Compound; Space group; Case; Method; Remark; Cell volume per atom [Å³ per atom]; experimental value
NdBi2O4Br; P4/mmm; -; MACE-MPA-0 (machine-learned potential); -; 18.6; volume = 17.78 Å³/atom (diffraction)
monoclinic ZrTi3O8; No. 3; under an applied pressure of 10 GPa; AM05; -; 10.0; -
orthorhombic SnWO5; No. 31; [001] axis strained uniaxially by -3.6%; GGA-PBEsol; -; 13.8; -
tetragonal Cu3Te2; No. 99; -; GGA-PBEsol; -; 18.8; -
cubic Ca3In; No. 225; under biaxial strain of +1.5% in the (111) plane; GGA-PBE; -; 33.7; -
tetragonal AgAlSn2O6; No. 123; -; GGA-PBE; -; 12.8; -
monoclinic InGa3As4; No. 8; Cm configuration, 46% heteroatomic pairs; GFN1-xTB (tight binding); -; 24.3; -
orthorhombic Ta2CoCu; No. 38; -; GGA-PBE; -; 14.8; -
cubic Ti; No. 229; -; optB86b-vdW; -; 16.7; volume = 17.68 Å³/atom (298 K, diffraction)
trigonal MgCdSTe; No. 156; -; PW91; -; 29.8; -
orthorhombic AgAuSe; No. 70; -; PBE+D3(BJ); -; 22.4; -
tetragonal LiBiHf2O6; No. 121; -; CHGNet 0.3.0 (machine-learned potential); -; 13.2; -
cubic PbHfO3; Pm-3m; at 5 GPa; GGA-PBEsol; -; 13.6; PbHfO3 (Pbam) at ambient pressure: volume = 14.10 Å³/atom (100 K, diffraction)
hexagonal CaPbH4; No. 187; -; PET-OMat-S (machine-learned potential); -; 12.1; -
MgTiO3; P4mm; -; vdW-DF-C09; -; 12.1; MgTiO3 (R-3): volume = 10.25 Å³/atom (diffraction)
orthorhombic TaVWN3; No. 38; [001] axis strained uniaxially by -1.2%; r²SCAN; -; 9.8; -
monoclinic HfV3C4; No. 12; -; GGA-PBE; -; 9.9; -
tetragonal LaFeSi; No. 129; [001] axis strained uniaxially by -4.5%; SevenNet-0 (machine-learned potential); -; 19.7; -
tetragonal FeCoO2; No. 123; under biaxial strain of +0.75% in the (001) plane; GGA-PBEsol; not the ground state; 9.4; -
Ruddlesden-Popper Sr2TiO4; -; under an applied pressure of 2 GPa; rigid-ion Morse (force field); -; 13.6; Sr2TiO4 (I4/mmm) at ambient pressure: volume = 13.58 Å³/atom (diffraction)
tetragonal BaAl2HfO6; No. 123; -; GGA-PBEsol; -; 10.3; -
monoclinic GeSi2N4; No. 11; under biaxial strain of +0.5% in the (100) plane; PET-OMat-S (machine-learned potential); -; 11.4; -
rhombohedral ZnRuP2; No. 160; -; GGA-PBEsol; -; 18.4; -
α-GaN; -; under biaxial strain of -1.5% in the (0001) plane; PET-OMat-S (machine-learned potential); -; 11.5; unstrained GaN (P63mc): volume = 11.52 Å³/atom (diffraction)
beta-tin Si; -; -; GGA-PBEsol; -; 15.0; Si (Fd-3m): volume = 20.02 Å³/atom (300 K, diffraction)
TaPtAs2Cl2; Pm; -; PBE+D3(BJ); -; 20.7; -
triclinic LiGaMo2O8; No. 2; -; r²SCAN; -; 13.0; volume = 12.93 Å³/atom (293 K, diffraction)
monoclinic Bi4Sb2Te9; No. 12; -; PBE+D3(BJ); -; 32.9; -
tetragonal BaPbSn2O6; No. 123; -; SevenNet-l3i5 (machine-learned potential); -; 14.4; -
trigonal Co3Al; No. 164; -; PET-OMat-S (machine-learned potential); not the ground state; 11.6; -
rhombohedral Ge7S3Se4; No. 160; R3m configuration, 14% heteroatomic pairs; MACE-MPA-0 (machine-learned potential); -; 22.4; -
orthorhombic MnIrCoNi5; No. 47; -; SevenNet-0 (machine-learned potential); -; 11.5; -